{"formula": "zinc-blende InSb", "sg": "F-43m", "case": "(110) surface, 4.6 Å film", "xc": "GGA-PBEsol", "electron affinity [eV]": 3.77, "expt.": "electron affinity = 4.59 eV (single crystal, (110) face, photoelectric threshold minus gap)"}
{"formula": "MoTeSe", "sg": "C2/m, #12", "case": "two-dimensional crystal, number of layers: 2", "xc": "PET-MAD-S 1.6+D3(BJ) (machine-learned potential)", "cleavage energy [J/m²]": 0.43}
{"formula": "WTaS4", "sg": "Cm, #8", "case": "two-dimensional crystal, number of layers: 2", "xc": "vdW-DF-cx", "density of states within about 0.2 eV of the Fermi level [states/eV per atom]": 0.411}
{"formula": "Ni2Co2W3Fe", "sg": "Cmm2, #35", "xc": "DFT-LDA", "calculated band gap [eV]": 0.00}
{"formula": "AgAl3", "case": "(111) surface slab, ≈9 Å thick, Ag → In substitution at the outermost Ag sites", "xc": "GGA-PBEsol", "work function [eV]": 4.07}
{"formula": "RuGeS", "sg": "Pmn21, #31", "case": "neutral missing germanium atom, supercell size: 24 atoms, reference: pure elements", "xc": "MS2", "remark": "doubtful: it includes the strain energy of another functional's geometry", "formation energy [eV]": 3.47}
{"formula": "(010)-oriented Al2GeSiO7 surface", "sg": "Cm, #8", "case": "7.8 Å slab", "xc": "r²SCAN", "ionization energy [eV]": 7.76}
{"formula": "SnSi5C6", "sg": "P3m1, #156", "case": "nitrogen at the carbon position (site 3 of 6), 5.56% N doping", "xc": "rev-vdW-DF2", "calculated widest gap near the Fermi level [eV]": 0.431, "calculated gap between filled and empty levels [eV]": 0.000}
{"formula": "(11-20)-oriented ordered Cd0.5Zn0.5Se surface", "sg": "P3m1, #156", "case": "6.2 Å slab", "xc": "HSE06@PBE", "calculated band gap [eV]": 2.83, "expt.": "bulk Cd0.5Zn0.5Se (alloy, F-43m): band gap = 2.1 eV (experimental value quoted from Adachi's 2009 compilation)"}
{"formula": "ordered Si0.125Ge0.875", "sg": "P-43m, #215", "case": "phosphorus at the germanium position (next to 4 Ge), 1 of 56 replaced", "xc": "GGA-PBE", "remark": "doubtful", "substitution energy [eV]": 0.12}
{"formula": "zinc-blende indium nitride", "xc": "GGA-PBEsol", "volume [Å³ per atom]": 15.5, "expt.": "InN (P63mc): volume = 15.39 Å³/atom (diffraction)"}
{"formula": "(100)-oriented Cu2SrO3 surface", "sg": "Pmmn, #59", "case": "8.0 Å slab", "xc": "GGA-PBE", "work function [eV]": 4.23}
{"formula": "BaGa2As2", "sg": "P21/c", "case": "(010) surface, 10.1 Å film", "xc": "GGA-PBE", "ionization energy [eV]": 4.02}
{"formula": "beta-TaNO", "sg": "P21/c", "case": "(001) surface, 5.1 Å film", "xc": "GGA-PBE", "ionization energy [eV]": 6.41}
{"formula": "TiNbC2", "sg": "R-3m", "case": "B substituting for C, 25% B", "xc": "r²SCAN", "lattice constant a [Å]": 3.144, "lattice constant c [Å]": 15.40, "mean distance from the doped site to its 6 nearest neighbours [Å]": 2.252, "change in volume per atom [%]": 2.452}
{"formula": "TaTiSi4", "sg": "C2, #5", "case": "zirconium at the titanium position, 1 of 5 replaced", "xc": "GGA-PBE", "remark": "doubtful: it includes the strain energy of another functional's geometry", "substitution energy [eV]": -0.04}
{"formula": "ordered Si0.5Ge0.2Sn0.3", "sg": "Cm, #8", "case": "antimony at the silicon position (site 5 of 5), 10% Sb doping", "xc": "r²SCAN", "density of states within about 0.4 eV of the Fermi level [states/eV per atom]": 0.168}
{"formula": "Ga2InScO6", "sg": "R3, #146", "xc": "GGA-PBEsol", "calculated band gap [eV]": 2.77}
{"formula": "(001)-oriented B27-titanium monoboride surface", "case": "9.0 Å slab", "xc": "GGA-PBE", "density of states within about 0.2 eV of the Fermi level [states/eV per atom]": 0.718}
{"formula": "baddeleyite (zirconia)", "case": "neutral missing oxygen atom (3-fold site), 24 atoms/cell", "xc": "HSE06@PBE", "calculated widest gap near the Fermi level [eV]": 3.820, "calculated gap between filled and empty levels [eV]": 1.500, "expt.": "undoped ZrO2 (monoclinic, P21/c): band gap = 5.83 eV (direct)"}
{"formula": "(100)-oriented MnRbTe2 surface", "sg": "I-4m2, #119", "case": "6.5 Å slab", "xc": "GGA-PBEsol", "surface energy [J/m²]": 0.41}
{"formula": "NiCoSi4", "sg": "Pmmn, #59", "case": "neutral missing nickel atom, 24 atoms/cell", "xc": "GGA-PBE", "density of states within about 0.4 eV of the Fermi level [states/eV per atom]": 0.257}
{"formula": "C14 Al2Hf", "xc": "GGA-PBE", "calculated band gap [eV]": 0.00}
{"formula": "Au2P3", "sg": "C2/m, #12", "xc": "GGA-PBEsol", "volume [Å³ per atom]": 18.5, "expt.": "volume = 18.77 Å³/atom (diffraction)"}